First-principles data

vdW-DF3-opt2 run on hcp In [P63/mmc] finished: volume = 27.2 Å³/atom; vs measured: In (I4/mmm): volume = 25.49 Å³/atom (diffraction)
r2SCAN run on Mg2HgPb [Fm-3m] finished: volume = 23.0 Å³/atom
HSE06 run on NbNi4 [I4/m] finished: volume = 11.7 Å³/atom
r2SCAN run on wurtzite MnTe (remark: not the ground state) finished: volume = 32.5 Å³/atom; vs measured: MnTe (P63/mmc): volume = 25.20 Å³/atom (diffraction)
PET-OMat-S (machine-learned potential) run on cadmium manganese sulfide Cd2MnS3 [P63mc], +1% biaxial strain parallel to (11-20) (remark: not the ground state) finished: volume = 25.0 Å³/atom
r²SCAN+D3(BJ)-ATM+SOC run on Na2SCl4IBr [I4] finished: volume = 28.4 Å³/atom
HSE06 run on hafnium tantalum carbide Hf2TaC3 [I4/mmm] finished: volume = 11.9 Å³/atom
MS-PBEl run on cesium zinc fluoride Cs2ZnF5 [P4/mmm] finished: volume = 23.2 Å³/atom
HISS run on Ca4S3Se [P4/mmm] finished: volume = 23.9 Å³/atom
r2SCAN run on Hf2Nb2CN3 [Pmm2] finished: volume = 11.4 Å³/atom
r²SCAN-L run on antiperovskite AlGd3C finished: volume = 23.9 Å³/atom
PET-OMat-S (machine-learned potential) run on lithium copper gallium sulfide LiCuGa2S4 [I-42m] finished: volume = 19.5 Å³/atom